Calculated properties

Al2Cd2SiGeO8F2 (C2) by HSE06 → bulk modulus 136 GPa
AgBa2SbO6 (I4/m), +2.4% axial strain along [001] at fixed cross-section by AM05 → calculated band gap 0.92 eV
SnTi3 (Cmcm), under 4 GPa pressure by PBEsol → volume 16.8 Å³ per atom
ZrHfSiO6 (I4mm) by HSE06 → calculated smallest direct gap 2.606 eV
hcp Ru (P63/mmc) by MS-PBEl → volume 13.4 Å³ per atom [measured: volume 13.55 Å³/atom (diffraction)]
WCo7 (Fm-3m), +2% biaxial strain in the (001) plane by LDA → volume 10.7 Å³ per atom
PbSnLi8O8 (Amm2) by r2SCAN → mean electron mass 0.60 electron masses
HfSn2SiO8 (Pmmm) by SevenNet-0 (machine-learned potential) → highest zone-centre vibration of the computed cell 821.3 cm⁻¹
TiTaCoSi2 (I-4m2) by PBEsol+DMFT → largest lasting moment of a d shell in the paramagnet 0.624 μB, largest instantaneous moment of a d shell 1.648 μB, mass enhancement of the quasiparticles 1.527
W2Pb2S5Se3 (P3m1) by r2SCAN+rVV10 → density of states within about 0.4 eV of the Fermi level 0.403 states/eV per atom
Sn2Pt3NiLa4 (Cm), under biaxial strain of -1% in the (010) plane by PBEsol → volume 23.6 Å³ per atom
UPd2Sn2 (I4/mmm) by PBEsol → density of states within about 0.4 eV of the Fermi level 1.798 states/eV per atom, largest spin moment on one atom 2.434 μB
Pt2MnSc (P4/mmm), under biaxial strain of -2.4% in the (001) plane by TM → density of states within about 0.2 eV of the Fermi level 0.368 states/eV per atom, mean Fermi velocity 4.813 10⁵ m/s, spin polarisation near the Fermi level -74.39 %, largest spin moment on one atom 3.569 μB
Co2NiAl3 (P4/mmm) by MACE-MPA-0 (machine-learned potential) → volume 11.7 Å³ per atom
Cr2Ti2HfN5 (R-3m) by HSE06 (remark: not the ground state; doubtful) → spin polarisation near the Fermi level -14.14 %
C15 Cr2Nb, +2% axial strain along [110] at fixed cross-section by PBEsol → density of states within about 0.2 eV of the Fermi level 1.179 states/eV per atom, energy relative to the unstrained cell 4.822 meV/atom, uniaxial stress, positive in tension 6.486 GPa